Calculated properties

| Formula | Space group | System | Method | Electron-phonon resistivity at 300 K [μΩ-cm] | measured |
|---|---|---|---|---|---|
| B2 MgLa | Pm-3m, cubic | - | DFT (r2SCAN) | 60.5 | - |
| W2CSi | P-6m2, hexagonal | - | DFT (r2SCAN) | 19.9 | - |
| B2 YCu | - | - | DFT (r2SCAN) | 18.4 | - |
| B32 lithium aluminide | - | +3% uniaxial strain along [111], other dimensions held | DFT (r2SCAN) | 33.0 | unstrained LiAl (Fd-3m): resistivity = 27 μΩ cm (295 K) |
| rock-salt HfN | Fm-3m | - | DFT (r2SCAN) | 15.8 | resistivity = 33 μΩ cm (rock-salt, bulk, approximate) |
| face-centered cubic silver | - | at 10 GPa | DFT (PBEsol) | 1.3 | Ag (Fm-3m) at ambient pressure: resistivity = 1.59 μΩ cm (DC) |
| B2 cobalt aluminide | Pm-3m, cubic | - | DFT (PBEsol) | 3.8 | resistivity = 14 μΩ cm (295 K) |
| ordered Hf0.5Ti1.5AlC | P3m1, trigonal | - | DFT (PBEsol) | 12.8 | - |
| rock-salt LaSe | Fm-3m | - | DFT (r2SCAN) | 23.6 | resistivity = 50 μΩ cm (NaCl type) |
| α-tantalum hemicarbide | P-3m1, trigonal | -3.6% biaxial strain in the (0001) plane, other dimensions held | DFT (PBEsol) | 12.4 | unstrained Ta2C (P-3m1): resistivity = 49 μΩ cm (293 K) |
| hcp hafnium | - | - | DFT (r2SCAN) | 27.4 | resistivity = 30.6 μΩ cm (hcp) |
| rock-salt titanium carbide | Fm-3m, cubic | - | DFT (PBEsol) | 12.4 | resistivity = 52 μΩ cm |
| B2 IrAl | Pm-3m, cubic | at 4 GPa | DFT (PBEsol) | 3.2 | - |
| TiMo3 | Cmmm, orthorhombic | - | DFT (PBEsol) | 12.4 | - |
| Pt2Al3 | P-3m1, trigonal | - | DFT (PBEsol) | 6.2 | - |
| TaWN2 | Imm2 | - | DFT (PBEsol) | 20.7 | - |